Computed values

With DFT-PBEsol, we obtain for ordered Mg0.4Cd0.6Se (#8) (remark: doubtful) an ε∞ (isotropic average) of 6.288 and a polarization-averaged long-wavelength refractive index of 2.508.

With DFT (LDA), we obtain for Lu1 Y1 Zr1 (#156) an electronic DOS in a window of about ±0.2 eV centered on the Fermi energy of 1.223 states/eV per atom and a mean magnitude of the group velocity on the Fermi surface of 2.912 10⁵ m/s.

With DFT-HSE06, we obtain for Cd1 Li2 O4 Pb1 (#121) a length of lattice vector a of 5.081 Å, a lattice parameter c of 8.064 Å, a crystal density of 6.341 g/cm^3 and an average distance from each atom to its closest neighbor of 2.031 Å.

Calculations on B3AlAsSb3 (R3m) with DFT-r2SCAN yield a crystal density of 5.332 g/cm^3, an average distance from each atom to its closest neighbor of 2.296 Å, a length of lattice vector a of 3.766 Å, a lattice parameter c of 38.01 Å and an avg. NN distance at the As site (4 neighbors) of 2.310 Å.

With vdW-DF2, we obtain for Cu1 Pd1 (#187) a cell volume per atom of 15 Å3/atom. As measured, Cu1 Pd1 (Pm-3m) has a volume of 13.34 Å³/atom (diffraction).

Calculations on anatase (titanium(IV) oxide) (uniaxial strain ∥ [110]: +1.5%) with PET-MAD-S 1.6 (machine-learned potential) yield a cell volume per atom of 11 Å3/atom. In the lab, unstrained TiO2 (I41/amd) shows a volume of 11.36 Å³/atom (diffraction).

With DFT-HSE06, we obtain for Br1 I5 Mn1 Rb2 (#107) a net magnetization of 0.3 μB per atom.

Calculations on Br4 In1 K1 Tl2 (#10) (biaxial ε∥ = -1.6%, (100) plane) with PET-OMat-S (machine-learned potential) yield a cell volume per atom of 38 Å3/atom.

Calculations on Li2InAlSe4 (I-4) with DFT-r2SCAN (remark: without LO-TO splitting) yield a maximum zone-center phonon frequency (no LO-TO splitting) of 362 1/cm.

Calculations on AlInGaBAs4 (Pm) with DFT-r2SCAN yield a cell volume per atom of 22 Å3/atom.

Calculations on B2 Ba1 O6 Pb1 (#148) with DFT-PBEsol yield a conduction-band effective mass of 0.83 mₑ.

Calculations on Rb4HClBr2 (P2/m) with optB88-vdW yield a minimum optical phonon frequency ω_min at the Γ point (imaginary modes negative) of 34.54 1/cm.

With PBEsol+DMFT, we obtain for Fe3Pt3Sb2As (P-6) (on the lattice of Fe3Ni3Sb2As) a largest screened d-shell local moment in the paramagnetic phase of 1.923 Bohr magnetons and a maximum instantaneous local moment of a d shell of 2.354 Bohr magnetons.

With DFT-r2SCAN, we obtain for MgCdZn2O4 (I-4m2) a cell volume per atom of 11 Å3/atom.

Calculations on Ir1 Ru3 (#25) with DFT-r2SCAN yield an electronic DOS in a window of about ±0.2 eV centered on the Fermi energy of 0.800 states/eV per atom, an intraband plasma frequency ωp (isotropic average) of 8.273 eV, a direction-averaged ρλ of 5.006 10⁻¹⁶ Ω m² and an energy relative to the P63/mmc phase of 7.94 meV/atom.

Calculations on Sr2AlNbO6 (strontium aluminum niobate) (#225) with DFT-HSE06 yield a calculated E_gap of 4.6 eV.

Calculations on Lu2Sc2S3O4 (Amm2) with DFT-r2SCAN yield a cell volume per atom of 15 Å3/atom.

Calculations on Ba1 S6 W2 (#12) with DFT-HSE06 yield a cell volume per atom of 25 Å3/atom.

Calculations on Ba4SiGeO4Se4 (Pm) with DFT-PBEsol yield a Debye temperature from elastic constants of 236.3 K.

Calculations on AlB2-type HfB2 (P6/mmm) (+3% uniaxial strain along [11-20]) with rev-vdW-DF2 (remark: without LO-TO splitting) yield a maximum zone-center phonon frequency (no LO-TO splitting) of 789 1/cm.

Calculations on Cd3 Se3 Te2 Zn2 (#8) with Stillinger-Weber (force field) yield a shear modulus (VRH average) of 27.25 GPa, a Hill-averaged Young's modulus of 70.31 GPa, a Voigt-Reuss-Hill Poisson ratio ν_VRH of 0.290, a polycrystalline longitudinal sound velocity of 4.018 km s⁻¹, an isotropic aggregate VS of 2.184 km s⁻¹ and a Debye temperature from elastic constants of 239.1 K.

Calculations on Al1 Ca1 Ga1 Sr1 (#216) with HSEsol yield an electronic DOS in a window of about ±0.2 eV centered on the Fermi energy of 0.406 states/eV per atom, a mean magnitude of the group velocity on the Fermi surface of 5.673 10⁵ m/s, a shear modulus (VRH average) of 25.18 GPa, a Hill-averaged Young's modulus of 61.28 GPa, an elastic constant C11 of 52.38 GPa and an elastic constant C12 of 27.90 GPa.

Calculations on BeCd4Se3Te2 (Imm2) with MACE-MPA-0 (machine-learned potential) (remark: without LO-TO splitting) yield a maximum zone-center phonon frequency (no LO-TO splitting) of 441 1/cm.

Calculations on Be2 Cd1 Hg1 S4 (#82) with DFT-r2SCAN yield a cell volume per atom of 19 Å3/atom.